Simulation summary

At the PET-MAD-S 1.6 (machine-learned potential) level, FrLiHgTe₂ (space group I4̄m2) (remark: without LO-TO splitting) shows a highest zone-center phonon frequency of 264 cm⁻¹.
According to DFT (LDA), YAu₃Si₂ (space group P6/mmm) (remark: without LO-TO splitting) has a highest zone-center phonon frequency of 341 cm⁻¹.
At the SevenNet-0 (machine-learned potential) level, CuPbF₆ (space group P3̄1c) (remark: without LO-TO splitting) shows a highest zone-center phonon frequency of 415 cm⁻¹.
According to SevenNet-0 (machine-learned potential), LaPt₂Al₂ (space group P4/nmm) (remark: without LO-TO splitting) has a highest zone-center phonon frequency of 273 cm⁻¹.
According to vdW-DF3-opt2, RhSn2 (space group Fm-3m) (remark: without LO-TO splitting) has a highest zone-center phonon frequency of 157 cm⁻¹.
At the CHGNet 0.3.0+D3(BJ) (machine-learned potential) level, CO2 (space group P42/mnm) (at 4 GPa) (remark: doubtful: it relaxed to a cell whose proportions differ from the given one's by over 8%; without LO-TO splitting) shows a highest zone-center phonon frequency of 2363 cm⁻¹. Experimentally, CO2 (alpha-CO2 (cubic), Pa-3) has a highest zone-centre phonon of 2344 cm⁻¹ (film, 65 K, infrared transmission spectroscopy).
According to rev-vdW-DF2, CdBi₂S₄ (space group R3̄m) (remark: without LO-TO splitting) has a highest zone-center phonon frequency of 261 cm⁻¹.
According to DFT-PBEsol, ScY₂Ga₂N₅ (space group Imm2) (remark: without LO-TO splitting) has a highest zone-center phonon frequency of 652 cm⁻¹.